Within r2SCAN meta-GGA, CoNiP in F-43m is found to have a formation energy of -0.5 eV per atom.

Within r²SCAN+D4, PtS2 in P21/c is found to have a formation energy of -0.4 eV per atom. Experimentally, PtS2 (P-3m1) has a formation enthalpy of -108.8 kJ/mol.

Within r²SCAN+rVV10, In2TeSe4 in I4/m, no. 87 is found to have a formation energy of -0.5 eV per atom.

Within r2SCAN meta-GGA, AuBe in Pm-3m, no. 221 is found to have a formation energy of -0.1 eV per atom.

Within r2SCAN meta-GGA, ScPtSn in P-62m, no. 189 is found to have a formation energy of -1.1 eV per atom.

Within r²SCAN+rVV10, Ga2UO6 in Cm is found to have a formation energy of -2.5 eV per atom.

Li3GaO3 in P-31m was studied in r2SCAN meta-GGA, where its formation energy equals -2.0 eV per atom.

Within HSE06+D3, HgGa2SeS3 in P1, no. 1 is found to have a formation energy of -0.7 eV per atom.

Within HSE06+D3, Hg3SiO2F6 in P-3m1, no. 164 is found to have a formation energy of -2.0 eV per atom.

La3Cu2Si4 in P-62m, no. 189 was studied in r2SCAN meta-GGA, where its formation energy equals -0.8 eV per atom.

Within r2SCAN meta-GGA, Y2MgGe2 in P4/mbm, no. 127 is found to have a formation energy of -0.9 eV per atom.

Within r²SCAN+rVV10, RbBaPt4 in F-43m, no. 216 is found to have a formation energy of -0.6 eV per atom.

AcTh3N5 in P3m1, no. 156 was studied in r2SCAN meta-GGA, where its formation energy equals -1.7 eV per atom.

Within r2SCAN meta-GGA, CdRh2Se4 in Fd-3m, no. 227 is found to have a formation energy of -0.6 eV per atom.

Within r2SCAN meta-GGA, MgGaAlO4 in Imma, no. 74 is found to have a formation energy of -2.8 eV per atom.

ThCr2Si2-type BaPd2As2 was studied in r²SCAN+rVV10, where its formation energy equals -0.8 eV per atom.

BiPO4 in I41/amd, no. 141 was studied in r2SCAN meta-GGA, where its formation energy equals -2.1 eV per atom. Experimentally, BiPO4 (monoclinic, P21/c) has a formation enthalpy of -1173 kJ/mol.

Sr3PO4N in Cc, no. 9 was studied in r2SCAN meta-GGA, where its formation energy equals -2.7 eV per atom.

K2PtF6 in Pnnm, no. 58 was studied in r²SCAN+rVV10, where its formation energy equals -2.4 eV per atom. As measured, K2PtF6 (P-3m1) has a formation enthalpy of -2055 kJ/mol, or -2.367 eV per atom (at 298 K, by solution calorimetry).

ThUAl6 in Fm-3m was studied in DFT (PBE), where its formation energy equals -0.2 eV per atom.

Re3B in C2/m, no. 12 was studied in DFT (PBEsol), where its formation energy equals -0.2 eV per atom.

ilmenite-type TiSnO3 in R-3 was studied in r²SCAN+rVV10, where its formation energy equals -2.6 eV per atom.

CsCuSnF6 in I-4m2, no. 119 was studied in r2SCAN meta-GGA, where its formation energy equals -2.5 eV per atom.

CeHfRe4 in P-3m1 was studied in DFT (PBE), where its formation energy equals -0.2 eV per atom.